formula & symmetry & system & lab value & theory & result \\
\hline
wurtzite Si$_{0.5}$Ge$_{0.5}$ & P6$_3$mc, hexagonal & -2.4% isotropic strain within the (0001) plane & - & PBEsol & single-crystal elastic constant C33 208.4 GPa; single-crystal elastic constant C44 44.73 GPa; energy relative to the unstrained structure 16.70 meV/atom; average in-plane normal stress (+ tensile, − compressive) -5.388 GPa; Voigt-Reuss-Hill Poisson ratio ν$_{VRH}$ 0.246; polycrystalline longitudinal sound velocity 6.526 km/s \\
AlB2-type titanium diboride & - & external pressure of 5 GPa & TiB2 (AlB2 type, P6/mmm) at ambient pressure: Poisson's ratio 0.11; TiB2 (P6/mmm) at ambient pressure: C44 260 GPa (single crystal, dynamic resonance), longitudinal speed of sound 11.23 km/s (ceramic, hot pressed, 98.9% TiB2, 1% void fraction), transverse speed of sound 7.53 km/s (polycrystal, 293 K, evaluation of measured elastic moduli), Debye temperature 807 K (calorimetric, low temperature, acoustic modes only convention, low-temperature heat capacity); TiB2 (hexagonal, P6/mmm) at ambient pressure: C33 440 GPa (single crystal, 298 K) & PBEsol & single-crystal elastic constant C33 502.2 GPa; single-crystal elastic constant C44 292.1 GPa; Voigt-Reuss-Hill Poisson ratio ν$_{VRH}$ 0.126; polycrystalline longitudinal sound velocity 11.90 km/s; S-wave velocity of the polycrystalline material 7.782 km/s; elastic-constant Debye temperature T$_D$ 1258 K \\
tetragonal ScGaAl$_2$N$_4$ & P4mm, tetragonal & -1% strain applied along the [001] axis & - & PBEsol & single-crystal elastic constant C33 437.6 GPa; single-crystal elastic constant C44 217.3 GPa; energy relative to the unstrained structure 0.959 meV/atom; σ$_{uniaxial}$ (tensile > 0) -3.298 GPa; Voigt-Reuss-Hill Poisson ratio ν$_{VRH}$ 0.202; polycrystalline longitudinal sound velocity 9.684 km/s \\
tetragonal Ga$_2$AlN$_3$ & I-4m2, tetragonal & - & - & PBEsol & single-crystal elastic constant C33 272.4 GPa; single-crystal elastic constant C44 159.5 GPa; Voigt-Reuss-Hill Poisson ratio ν$_{VRH}$ 0.261; Vickers hardness predicted by an empirical model 16.62 GPa; polycrystalline longitudinal sound velocity 8.074 km/s; S-wave velocity of the polycrystalline material 4.594 km/s \\
trigonal BaGaGeH & P3m1, trigonal & - & - & PBEsol & single-crystal elastic constant C33 62.61 GPa; single-crystal elastic constant C44 43.63 GPa; Voigt-Reuss-Hill Poisson ratio ν$_{VRH}$ 0.187; polycrystalline longitudinal sound velocity 4.212 km/s; S-wave velocity of the polycrystalline material 2.614 km/s; elastic-constant Debye temperature T$_D$ 313.9 K \\
tetragonal GaBAs$_2$ & I-42d, tetragonal & - & - & PBEsol & single-crystal elastic constant C33 159.7 GPa; single-crystal elastic constant C44 87.33 GPa; Voigt-Reuss-Hill Poisson ratio ν$_{VRH}$ 0.210; Vickers hardness predicted by an empirical model 10.77 GPa; polycrystalline longitudinal sound velocity 5.983 km/s; S-wave velocity of the polycrystalline material 3.624 km/s \\
tetragonal YAgSb$_2$ & P4/nmm, tetragonal & - & - & PBEsol & single-crystal elastic constant C33 88.38 GPa; single-crystal elastic constant C44 38.97 GPa; Voigt-Reuss-Hill Poisson ratio ν$_{VRH}$ 0.284; polycrystalline longitudinal sound velocity 4.030 km/s; S-wave velocity of the polycrystalline material 2.214 km/s; elastic-constant Debye temperature T$_D$ 256.6 K \\
rhombohedral ordered Sc$_{0.5}$Al$_{0.5}$N & R3m, rhombohedral & - & - & PBEsol & single-crystal elastic constant C33 333.3 GPa; single-crystal elastic constant C44 31.01 GPa; Voigt-Reuss-Hill Poisson ratio ν$_{VRH}$ 0.348; polycrystalline longitudinal sound velocity 8.471 km/s; S-wave velocity of the polycrystalline material 4.089 km/s; elastic-constant Debye temperature T$_D$ 591.9 K \\
TaMo5Pt2 & P-4m2 & - & - & PBEsol & single-crystal elastic constant C33 480.2 GPa; single-crystal elastic constant C44 64.77 GPa; Voigt-Reuss-Hill Poisson ratio ν$_{VRH}$ 0.340; polycrystalline longitudinal sound velocity 5.391 km/s; S-wave velocity of the polycrystalline material 2.652 km/s; elastic-constant Debye temperature T$_D$ 355.5 K \\
tetragonal SnZrSe$_4$ & I-4, tetragonal & - & - & PBEsol & single-crystal elastic constant C33 26.69 GPa; single-crystal elastic constant C44 9.40 GPa; Voigt-Reuss-Hill Poisson ratio ν$_{VRH}$ 0.298; polycrystalline longitudinal sound velocity 2.147 km/s; S-wave velocity of the polycrystalline material 1.151 km/s; elastic-constant Debye temperature T$_D$ 122.7 K \\
rhombohedral Sc$_2$InAlN$_4$ & R-3m, rhombohedral & - & - & PBEsol & single-crystal elastic constant C33 422.8 GPa; single-crystal elastic constant C44 107.1 GPa; Voigt-Reuss-Hill Poisson ratio ν$_{VRH}$ 0.257; polycrystalline longitudinal sound velocity 8.282 km/s; S-wave velocity of the polycrystalline material 4.738 km/s; elastic-constant Debye temperature T$_D$ 708.2 K \\
trigonal InAl$_2$N$_3$ & P3m1, trigonal & -3% isotropic strain within the (0001) plane & - & PBEsol & single-crystal elastic constant C33 440.0 GPa; single-crystal elastic constant C44 60.97 GPa; energy relative to the unstrained structure 27.51 meV/atom; average in-plane normal stress (+ tensile, − compressive) -12.50 GPa; Voigt-Reuss-Hill Poisson ratio ν$_{VRH}$ 0.319; polycrystalline longitudinal sound velocity 7.934 km/s \\
ScInGaN3 & P3m1 & +1.5% biaxial strain in the (0001) plane & - & PBEsol & single-crystal elastic constant C33 366.8 GPa; single-crystal elastic constant C44 90.40 GPa; energy relative to the unstrained structure 6.567 meV/atom; Voigt-Reuss-Hill Poisson ratio ν$_{VRH}$ 0.285; polycrystalline longitudinal sound velocity 6.778 km/s; S-wave velocity of the polycrystalline material 3.714 km/s \\
hexagonal MoSiC$_2$ & P6$_3$mc, hexagonal & - & - & PBEsol & single-crystal elastic constant C33 453.8 GPa; single-crystal elastic constant C44 76.05 GPa; Voigt-Reuss-Hill Poisson ratio ν$_{VRH}$ 0.303; polycrystalline longitudinal sound velocity 8.194 km/s; S-wave velocity of the polycrystalline material 4.356 km/s; elastic-constant Debye temperature T$_D$ 642.4 K \\
tetragonal LiTlSe$_2$ & I-42d, tetragonal & - & - & PBEsol & single-crystal elastic constant C33 45.26 GPa; single-crystal elastic constant C44 17.08 GPa; Voigt-Reuss-Hill Poisson ratio ν$_{VRH}$ 0.335; polycrystalline longitudinal sound velocity 2.822 km/s; S-wave velocity of the polycrystalline material 1.405 km/s; elastic-constant Debye temperature T$_D$ 156.8 K \\
trigonal Hf$_2$NbCN$_2$ & P3m1, trigonal & - & - & r²SCAN & single-crystal elastic constant C33 469.2 GPa; single-crystal elastic constant C44 205.3 GPa; Voigt-Reuss-Hill Poisson ratio ν$_{VRH}$ 0.227; polycrystalline longitudinal sound velocity 6.633 km/s; S-wave velocity of the polycrystalline material 3.941 km/s; elastic-constant Debye temperature T$_D$ 574.1 K \\
trigonal ordered Cd$_{0.5}$Mg$_{0.5}$Te & P3m1, trigonal & - & - & PBEsol & single-crystal elastic constant C33 62.65 GPa; single-crystal elastic constant C44 10.29 GPa; Voigt-Reuss-Hill Poisson ratio ν$_{VRH}$ 0.357; polycrystalline longitudinal sound velocity 3.382 km/s; S-wave velocity of the polycrystalline material 1.593 km/s; elastic-constant Debye temperature T$_D$ 164.9 K \\
rhombohedral NaNS$_3$ & R-3c, rhombohedral & - & - & PBEsol & single-crystal elastic constant C33 13.20 GPa; single-crystal elastic constant C44 7.96 GPa; Voigt-Reuss-Hill Poisson ratio ν$_{VRH}$ 0.311; polycrystalline longitudinal sound velocity 3.670 km/s; S-wave velocity of the polycrystalline material 1.923 km/s; elastic-constant Debye temperature T$_D$ 242.9 K \\
NiAgIr2 & P4/mmm & - & - & PBEsol & single-crystal elastic constant C33 305.6 GPa; single-crystal elastic constant C44 121.0 GPa; Drude ħω_p (rms average over x, y and z) 6.750 eV; in-plane Drude plasma frequency 7.177 eV; unscreened plasma frequency along c 5.803 eV; mean ρ$_0$ × λ over crystal directions 5.283 10⁻¹⁶ Ω m² \\
K2PdBr4 & P4/mmm & - & - & PBEsol & single-crystal elastic constant C33 20.36 GPa; single-crystal elastic constant C44 6.10 GPa; Voigt-Reuss-Hill Poisson ratio ν$_{VRH}$ 0.260; polycrystalline longitudinal sound velocity 2.447 km/s; S-wave velocity of the polycrystalline material 1.394 km/s; elastic-constant Debye temperature T$_D$ 143.6 K \\
tetragonal Ti$_2$HfCN$_2$ & I4/mmm, tetragonal & - & - & r²SCAN & single-crystal elastic constant C33 619.3 GPa; single-crystal elastic constant C44 188.0 GPa; Drude ħω_p (rms average over x, y and z) 6.238 eV; in-plane Drude plasma frequency 6.036 eV; unscreened plasma frequency along c 6.624 eV; mean ρ$_0$ × λ over crystal directions 8.500 10⁻¹⁶ Ω m² \\
InBP2 & R3m & - & - & PBEsol & single-crystal elastic constant C33 242.5 GPa; single-crystal elastic constant C44 41.29 GPa; Voigt-Reuss-Hill Poisson ratio ν$_{VRH}$ 0.288; Vickers hardness predicted by an empirical model 6.445 GPa; polycrystalline longitudinal sound velocity 5.729 km/s; S-wave velocity of the polycrystalline material 3.129 km/s \\
alpha-nickel sulphide & - & - & Debye temperature 373 K (calorimetric, low-temperature heat capacity) & PBE & single-crystal elastic constant C33 210.9 GPa; single-crystal elastic constant C44 13.48 GPa; Voigt-Reuss-Hill Poisson ratio ν$_{VRH}$ 0.421; polycrystalline longitudinal sound velocity 5.480 km/s; S-wave velocity of the polycrystalline material 2.027 km/s; elastic-constant Debye temperature T$_D$ 287.9 K \\
TaMo3 & P4/mmm & - & - & PBEsol & single-crystal elastic constant C33 459.3 GPa; single-crystal elastic constant C44 99.91 GPa; Voigt-Reuss-Hill Poisson ratio ν$_{VRH}$ 0.308; polycrystalline longitudinal sound velocity 5.845 km/s; S-wave velocity of the polycrystalline material 3.080 km/s; elastic-constant Debye temperature T$_D$ 408.1 K \\
trigonal SrGaSnH & P3m1, trigonal & +1.5% strain applied along the [0001] axis & - & PBEsol & single-crystal elastic constant C33 51.67 GPa; single-crystal elastic constant C44 30.48 GPa; energy relative to the unstrained structure 0.673 meV/atom; σ$_{uniaxial}$ (tensile > 0) 0.705 GPa; Voigt-Reuss-Hill Poisson ratio ν$_{VRH}$ 0.196; polycrystalline longitudinal sound velocity 4.010 km/s \\
tetragonal Sc$_2$InN$_3$ & I4/mmm, tetragonal & -2.4% strain applied along the [001] axis & - & PBEsol & single-crystal elastic constant C33 427.6 GPa; single-crystal elastic constant C44 141.8 GPa; energy relative to the unstrained structure 6.452 meV/atom; σ$_{uniaxial}$ (tensile > 0) -7.512 GPa; Voigt-Reuss-Hill Poisson ratio ν$_{VRH}$ 0.234; polycrystalline longitudinal sound velocity 8.110 km/s \\
tetragonal WVGeSi$_3$ & P4mm, tetragonal & - & - & PBEsol & single-crystal elastic constant C33 438.8 GPa; single-crystal elastic constant C44 199.9 GPa; Drude ħω_p (rms average over x, y and z) 3.340 eV; in-plane Drude plasma frequency 3.818 eV; unscreened plasma frequency along c 2.074 eV; mean ρ$_0$ × λ over crystal directions 20.57 10⁻¹⁶ Ω m² \\
trigonal ordered Sc$_{0.5}$In$_{0.5}$N & P3m1, trigonal & - & - & PBE & single-crystal elastic constant C33 162.7 GPa; single-crystal elastic constant C44 47.27 GPa; Voigt-Reuss-Hill Poisson ratio ν$_{VRH}$ 0.335; polycrystalline longitudinal sound velocity 6.167 km/s; S-wave velocity of the polycrystalline material 3.072 km/s; elastic-constant Debye temperature T$_D$ 413.4 K \\
hexagonal Zr$_3$MoN$_4$ & P-6m2, hexagonal & - & - & r²SCAN & single-crystal elastic constant C33 487.6 GPa; single-crystal elastic constant C44 101.0 GPa; Voigt-Reuss-Hill Poisson ratio ν$_{VRH}$ 0.299; polycrystalline longitudinal sound velocity 7.584 km/s; S-wave velocity of the polycrystalline material 4.062 km/s; elastic-constant Debye temperature T$_D$ 598.6 K \\
tetragonal HfTi$_2$C$_3$ & I4/mmm, tetragonal & - & - & r²SCAN & single-crystal elastic constant C33 523.0 GPa; single-crystal elastic constant C44 180.4 GPa; Drude ħω_p (rms average over x, y and z) 3.229 eV; in-plane Drude plasma frequency 3.080 eV; unscreened plasma frequency along c 3.508 eV; mean ρ$_0$ × λ over crystal directions 28.65 10⁻¹⁶ Ω m² \\
tetragonal platinous sulfide & - & -2.25% strain applied along the [001] axis & - & PBEsol & single-crystal elastic constant C33 332.3 GPa; single-crystal elastic constant C44 20.55 GPa; energy relative to the unstrained structure 5.537 meV/atom; σ$_{uniaxial}$ (tensile > 0) -4.196 GPa; Voigt-Reuss-Hill Poisson ratio ν$_{VRH}$ 0.406; polycrystalline longitudinal sound velocity 4.370 km/s \\
α-alane (aluminum trihydride) & - & external pressure of 6 GPa & - & LDA & single-crystal elastic constant C33 164.3 GPa; single-crystal elastic constant C44 73.84 GPa; Voigt-Reuss-Hill Poisson ratio ν$_{VRH}$ 0.155; polycrystalline longitudinal sound velocity 9.214 km/s; S-wave velocity of the polycrystalline material 5.885 km/s; elastic-constant Debye temperature T$_D$ 1009 K \\